compound & symmetry & system & theory & result & measured \\
\hline
Ti2Br5Cl & Amm2 & on the lattice of Zr2Br5Cl & PBEsol & DOS near E$_{F}$ (about ±0.2 eV) 1.047 states/eV per atom; spin polarization near the Fermi level 84.48 %; highest spin moment of any atom 0.529 μ_B & - \\
tetragonal MgSc$_{3}$Pt$_{2}$ & P4/mmm & - & HSE12s & DOS near E$_{F}$ (about ±0.2 eV) 0.426 states/eV per atom & - \\
beta-WB & - & uniaxial [010] strain of +1.6% & HSE06 & DOS near E$_{F}$ (about ±0.2 eV) 0.329 states/eV per atom; ⟨v$_{F}$⟩ 7.975 10⁵ m/s; strain energy E$_{s}$ 3.298 meV/atom; stress along the uniaxial loading direction (positive for tension) 6.360 GPa & - \\
rhombohedral Y$_{4}$O$_{3}$ & R$\bar{3}$m & P = 4 GPa & r²SCAN & DOS near E$_{F}$ (about ±0.2 eV) 0.415 states/eV per atom & - \\
tetragonal Au$_{5}$Zn$_{4}$Al & P4/mmm & with the lattice vectors of Pd$_{5}$Zn$_{4}$Al & r²SCAN+SOC & DOS near E$_{F}$ (about ±0.2 eV) 0.214 states/eV per atom & - \\
tetragonal SrRuO$_{3}$ & I4/mcm & +2.4% (100) biaxial strain, out-of-plane dimension fixed & r²SCAN & DOS near E$_{F}$ (about ±0.2 eV) 0.280 states/eV per atom; spin polarization near the Fermi level -70.80 %; highest spin moment of any atom 1.514 μ_B; strain energy E$_{s}$ 16.63 meV/atom; mean in-plane stress (negative in compression) 8.948 GPa & unstrained SrRuO3 (Pnma): ordered moment = 1.4 μB (for Ru, neutron powder diffraction) \\
SrAu2P2 & I4/mmm & - & mBEEF & DOS near E$_{F}$ (about ±0.2 eV) 0.178 states/eV per atom & - \\
RhAlCu2 & Pmm2 & - & WC & DOS near E$_{F}$ (about ±0.2 eV) 0.420 states/eV per atom & - \\
TiFe4Ir & F-43m & spins up-up-down-down & r²SCAN & DOS near E$_{F}$ (about ±0.2 eV) 1.112 states/eV per atom; highest spin moment of any atom 2.336 μ_B & - \\
monoclinic TaPt$_{2}$S$_{3}$Se$_{3}$ & Cm & - & HSE06+D3(BJ) & DOS near E$_{F}$ (about ±0.2 eV) 0.320 states/eV per atom & - \\
orthorhombic SnMoGe$_{2}$ & Pmc2$_{1}$ & - & PBEsol & DOS near E$_{F}$ (about ±0.2 eV) 0.291 states/eV per atom & - \\
hexagonal V$_{4}$GaC$_{2}$As & P$\bar{6}$m2 & - & PBEsol & DOS near E$_{F}$ (about ±0.2 eV) 0.547 states/eV per atom; polycrystalline shear modulus in the Voigt-Reuss-Hill approximation 130.6 GPa; Young's modulus (Voigt–Reuss–Hill average) 322.1 GPa; C$_{11}$ 348.5 GPa; C$_{12}$ 103.8 GPa; C$_{13}$ 144.0 GPa & - \\
tetragonal OsAl$_{2}$B$_{2}$ & P4/mbm & with the lattice vectors of FeAl$_{2}$B$_{2}$ & PBEsol & DOS near E$_{F}$ (about ±0.2 eV) 0.249 states/eV per atom; polycrystalline shear modulus in the Voigt-Reuss-Hill approximation 176.6 GPa; Young's modulus (Voigt–Reuss–Hill average) 451.5 GPa; C$_{11}$ 766.8 GPa; C$_{12}$ 194.1 GPa; C$_{13}$ 174.1 GPa & - \\
TiPtSi2 & Pmmm & - & WC & DOS near E$_{F}$ (about ±0.2 eV) 0.545 states/eV per atom; ⟨v$_{F}$⟩ 4.470 10⁵ m/s & - \\
tetragonal TiPt$_{5}$P & P4/mmm & +3% (001) biaxial strain, out-of-plane dimension fixed & r²SCAN & DOS near E$_{F}$ (about ±0.2 eV) 0.640 states/eV per atom; mean in-plane stress (negative in compression) 13.29 GPa & - \\
rhombohedral Sc$_{4}$PtAu$_{2}$Ga & R$\bar{3}$m & - & LDA & DOS near E$_{F}$ (about ±0.2 eV) 0.727 states/eV per atom & - \\